First-principles data

1. CuSnSb (P3m1): PBEsol bulk modulus B$_{0}$ 39 GPa
2. WCuAl (P3112): EAM (force field) bulk modulus B$_{0}$ 123 GPa
3. MnAl$_{2}$O$_{4}$ spinel (#227): PBEsol (remark: not the ground state; doubtful: two programs disagree under PBEsol) bulk modulus B$_{0}$ 195 GPa; vs measured: bulk modulus 200 GPa (single crystal, Brillouin scattering)
4. Ca$_{6}$PdAu$_{5}$ (#65): SevenNet-0 (machine-learned potential) bulk modulus B$_{0}$ 49 GPa
5. Hf$_{2}$Zr$_{5}$TiC$_{4}$N$_{4}$ (#12): PET-OMat-S (machine-learned potential) bulk modulus B$_{0}$ 229 GPa
6. AgSnCl$_{3}$ (#148): PET-MAD-S 1.6 (machine-learned potential) bulk modulus B$_{0}$ 23 GPa
7. Na$_{3}$BrI$_{2}$ (#139): PET-OMAD-S (machine-learned potential) bulk modulus B$_{0}$ 17 GPa
8. AgCuIn$_{4}$ (#123): r2SCAN bulk modulus B$_{0}$ 62 GPa
9. CaMnIrGe$_{2}$ (#119): PET-OMat-S (machine-learned potential) bulk modulus B$_{0}$ 98 GPa
10. NbMoC$_{2}$ (#189): PBEsol bulk modulus B$_{0}$ 327 GPa
11. Sc$_{4}$Pd$_{2}$Al (#166): PET-OMat-S (machine-learned potential) bulk modulus B$_{0}$ 80 GPa
12. Co$_{11}$Cu$_{3}$ (#187): PBEsol bulk modulus B$_{0}$ 222 GPa